Calculated properties

Compound & Symmetry & Theory & Result & experiment \\
\hline
orthorhombic Zr-Nb-Rh compound Zr6NbRh5 & No. 71 & r²SCAN+SOC & density of states N(E) averaged over approximately E_F ± 0.4 eV 0.725 states/eV per atom & - \\
CuAu-type NiPt & - & v2-sregTM & density of states N(E) averaged over approximately E_F ± 0.4 eV 1.187 states/eV per atom; near-E_F spin polarization -45.05 %; largest on-site spin moment 0.810 μB & Ni0.5Pt0.5 (alloy, Fm-3m): ordered moment 0.28 μB (for Ni, magnetic diffuse neutron scattering) \\